1. HgMgSe$_{2}$ (mercury magnesium selenide) (Pmc2$_{1}$, No. 26), +3.6% biaxial strain in the (001) plane: PBEsol (remark: without LO-TO splitting) highest-frequency Γ mode without LO–TO splitting 256 1/cm
2. RbAgCl$_{2}$ (rubidium silver chloride) (P4/nmm, No. 129): HSE06 calculated bandgap energy 3.42 eV
3. VPdNi$_{2}$Ge$_{2}$ (vanadium palladium nickel germanide) (P4mm, No. 99), at 10 GPa: r²SCAN D(E) averaged from about 0.2 eV below to about 0.2 eV above E$_{F}$ 0.806 states/eV per atom
4. MgCdZn$_{3}$Te$_{5}$ (magnesium cadmium zinc telluride) (R3m, No. 160): SG4 formation energy per atom -0.41 eV/atom
5. fluorite-type strontium chloride (Fm$\bar{3}$m, No. 225), -1.2% biaxial strain in the (111) plane: PET-OMat-S+D3(BJ) (machine-learned potential) lattice thermal conductivity (κ$_{xx}$ + κ$_{yy}$ + κ$_{zz}$)/3 at 300 K 2.866 W/(m K), κ$_{L}$ perpendicular to c at 300 K 2.916 W/(m K), c-axis κ$_{lat}$ at 300 K 2.765 W/(m K), lattice thermal conductivity (κ$_{xx}$ + κ$_{yy}$ + κ$_{zz}$)/3 at 300 K with one isotope per element 2.886 W/(m K) [experiment: unstrained SrCl2 (Fm-3m): thermal conductivity = 2.3 W/(m K) (300 K), thermal conductivity = 2.2074 W/(m K) (ceramic, 299.01 K, 99% dense, hot pressed with 3 vol% TiO2, corrected for radiation and TiO2, radial heat flow)]
6. Mo$_{2}$WS$_{2}$Se$_{4}$ (Cm, No. 8): LDA calculated min. direct gap 1.247 eV
7. Sr2Fe2OS2Br2 (I4/mmm): HSE06 atomic volume 21.0 Å³/atom
8. V$_{2}$Ta intermetallic (P$\bar{3}$m1, No. 164): RPA@r2SCAN formation energy per atom 0.03 eV/atom